Comparing methods with experiment: lattice constant a

Ti2Rh6B (Fm-3m)
- calculated, DFT (r2SCAN): 7.835 Å
- lab: 7.819 Å (298 K)

La3S4 (I-43d)
- calculated, hybrid DFT (HSE06): 8.715 Å
- calculated, DFT (LDA): 8.548 Å
- calculated, DFT-PBEsol: 8.61 Å
- calculated, DFT-PBE: 8.744 Å
- calculated, DFT (r2SCAN): 8.758 Å
- calculated, revPBE+D3: 8.602 Å
- calculated, PBE0: 8.716 Å
- calculated, B3LYP: 8.874 Å
- lab: 8.72 Å

Lu2In (P63/mmc)
- calculated, DFT (r2SCAN): 5.24 Å
- calculated, DFT-PBEsol: 5.19 Å
- lab: 5.239 Å (powder)

ilmenite-type MnNiO3
- calculated, DFT-PBE: 4.909 Å
- calculated, hybrid DFT (HSE06): 4.884 Å
- calculated, DFT (r2SCAN): 4.88 Å
- calculated, DFT-PBEsol: 4.839 Å
- lab: 4.905 Å (ilmenite, 298 K)
- lab: 4.901 Å (ilmenite, 298 K)
- lab: 4.905 Å (ilmenite)

SmPd2Al3 (P6/mmm)
- calculated, DFT (r2SCAN): 5.403 Å
- calculated, DFT-PBEsol: 5.383 Å
- calculated, r2SCAN+D4: 5.392 Å
- calculated, hybrid DFT (HSE06): 5.428 Å
- calculated, LAK: 5.451 Å
- calculated, BLYP: 5.532 Å
- calculated, DFT (LDA): 5.334 Å
- calculated, PBE0: 5.427 Å
- lab: 5.397 Å (single crystal, 20 K, single-crystal neutron diffraction)
- lab: 5.413 Å (diffraction)

Heusler Rh2CuSn
- calculated, PBE+D3: 6.142 Å
- calculated, DFT (r2SCAN): 6.154 Å
- calculated, vdW-DF2: 6.405 Å
- calculated, DFT-PBEsol: 6.128 Å
- calculated, DFT (LDA): 6.075 Å
- calculated, rVV10: 6.264 Å
- calculated, hybrid DFT (HSE06): 6.144 Å
- calculated, DFT-PBE: 6.218 Å
- lab: 6.146 Å (L21 Heusler, powder, 298 K)

PdAsSe (P213)
- calculated, DFT (r2SCAN): 6.143 Å
- calculated, DFT-PBEsol: 6.08 Å
- lab: 6.092 Å
- lab: 6.095 Å (X-ray diffraction)
- lab: 6.095 Å (ullmannite type, single crystal, synthetic, single-crystal XRD)

PrAuPb (P63/mmc)
- calculated, DFT-PBE: 4.937 Å
- lab: 4.785 Å (CaIn2 type, X-ray powder diffraction)

ErCoGa5 (P4/mmm)
- calculated, DFT-PBEsol: 4.135 Å
- calculated, DFT-PBE: 4.222 Å
- lab: 4.181 Å (HoCoGa5 type)

trilayer nickelate La4Ni3O8
- calculated, DFT-PBE: 3.966 Å
- calculated, DFT (r2SCAN): 3.934 Å
- calculated, DFT-PBEsol: 3.896 Å
- lab: 3.963 Å (15 K, neutron powder diffraction)
- lab: 3.97 Å (single crystal, 295 K, synchrotron single-crystal XRD)
- lab: 3.971 Å (diffraction)

Li3AuO3 (P42/mnm)
- calculated, DFT-PBE: 9.208 Å
- lab: 9.111 Å (X-ray powder diffraction)

L12 ScAl3 (Pm-3m)
- calculated, hybrid DFT (HSE06): 4.092 Å
- calculated, revPBE+D3: 4.023 Å
- calculated, DFT-PBE: 4.106 Å
- calculated, DFT (LDA): 4.032 Å
- calculated, PBE0: 4.086 Å
- calculated, revTPSS: 4.078 Å
- calculated, DFT (r2SCAN): 4.086 Å
- calculated, vdW-DF-cx: 4.085 Å
- lab: 4.106 Å (L12)
- lab: 4.1 Å (Cu3Au type)
- lab: 4.104 Å (cubic)
- lab: 4.103 Å (L12 ordered cubic, 300 K)